compound  space group  system  theory  remark  result  observed
Al4PAs3  #25  -  PBEsol  -  frequency of the lowest Γ-point optical mode (negative values denote imaginary frequencies) 84.53 cm⁻¹  -
Hf3ZrO8  #111  ε_biax = +0.5% in the (001) plane  PBE  -  V/N 11.3 Å³/atom  -
TaNbO5  #10  ε_biax = -1.5% in the (010) plane  PET-OMAD-S+D3(BJ) (machine-learned potential)  -  V/N 11.8 Å³/atom  -
rutile SnO2  -  ε_biax = +2.4% in the (110) plane  PBEsol  without LO-TO splitting  highest phonon wavenumber at q = 0 (without LO–TO splitting) 700 cm⁻¹  unstrained SnO2 (P42/mnm): highest zone-centre phonon 781 cm⁻¹ (Raman)
GeSi3  C2/m  at 3 GPa  PET-OMat-S (machine-learned potential)  -  V/N 20.4 Å³/atom  -
RbKAu6S4  Cm  -2.25% uniaxial strain along [001]  PBE  -  V/N 29.0 Å³/atom  -
Heusler VMn2Al  -  -  LDA  doubtful  density of states within about 0.2 eV of the Fermi energy 0.686 states/eV per atom; mean Fermi speed 2.376 10⁵ m/s; degree of spin polarisation around EF -91.56 %; largest local spin magnetic moment μ_spin 1.383 μB  ordered moment 1.5 μB (L21, for Mn, 298 K, neutron powder diffraction)
Ti2PtNiSi2  P21/m  -  MACE-MPA-0 (machine-learned potential)  without LO-TO splitting  highest phonon wavenumber at q = 0 (without LO–TO splitting) 378 cm⁻¹  -
SiSSe  #156  -  PET-OMat-S+D3(BJ) (machine-learned potential)  -  V/N 19.8 Å³/atom  -
WSSe  -  atomically thin sheet, both in-plane lattice constants changed by -1%  r²SCAN  doubtful  conduction band minimum below the vacuum level 4.00 eV  -
Ta2Nb3N5  #12  at 4 GPa  PBEsol  -  V/N 10.4 Å³/atom  -
SnSiC2  R3m  -  SevenNet-l3i5 (machine-learned potential)  -  V/N 13.2 Å³/atom  -